Calculated properties

DFT-r2SCAN predicts that LiAl3 (space group P63/mmc) has a shear modulus of elasticity of 38 GPa and a Young's modulus of 95 GPa.
r2SCANh predicts that Al1 C1 N1 Si1 (space group P3m1, No. 156) has a computed min. direct gap of 5.49 eV, a ρ of 3.26 g cm⁻³ and an energy relative to competing phases of 37 meV/atom.
DFT-HSE06 gives Cl1 F4 Rb1 (space group I4/mcm, No. 140) a computed min. direct gap of 5.62 eV.
DFT-PBE gives Rb2MnF6 (space group P-3m1) an average volume per atom of 17.0 Å³/atom. In the lab, Rb2MnF6 (Fm-3m) shows a volume of 16.64 Å³/atom (diffraction).
r2SCAN+rVV10 predicts that B2 Bi3 Cs5 S10 (space group P2/m, No. 10) has a magnetic moment of 0.00 Bohr magnetons per atom.
DFT-PBE predicts that Cl6 Th1 Tl2 (space group P2$_{1}$/c, No. 14) has an average volume per atom of 39.4 Å³/atom.
DFT-r2SCAN gives B4 Cr1 (space group P4$_{2}$/mnm, No. 136) a computed E$_{gap}$ of 0.00 eV.
DFT-PBE gives Al1 Be4 Co1 (space group F$\bar{4}$3m, No. 216) a formation energy from the elements of -0.34 eV per atom.
DFT-r2SCAN predicts that La3Co2Si2N3 (space group I4/mmm) has a compression modulus of 151 GPa.
DFT-r2SCAN predicts that Lu2 O5 Os1 (space group C2/m, No. 12) has a compression modulus of 179 GPa.
DFT-r2SCAN predicts that Ga1 Ge1 Mn2 Ni4 (space group C2/m, No. 12) has an average volume per atom of 12.0 Å³/atom.
DFT-r2SCAN gives Li5 Mn3 Sb4 (space group I$\bar{4}$2m, No. 121) a magnetic moment of 1.17 Bohr magnetons per atom.
DFT-r2SCAN predicts that tetragonal Mn$_{2}$RhSn (space group I$\bar{4}$m2, No. 119) has a ρ of 8.74 g cm⁻³ and an E$_{coh}$ per atom of 4.12 eV per atom.
DFT-r2SCAN predicts that Cs2 Se9 Sn4 (space group C2, No. 5) has a magnetic moment of 0.00 Bohr magnetons per atom.
r2SCAN+U+rVV10 predicts that tetragonal spinel CoV$_{2}$O$_{4}$ has a magnetic moment of 0.14 Bohr magnetons per atom. Experimentally, CoV2O4 (spinel, Fd-3m) has a saturation moment per atom of 0.171 μB (4 K).
DFT-HSE06 gives Cu3 P1 Te4 (space group I$\bar{4}$2m, No. 121) a computed E$_{gap}$ of 0.00 eV.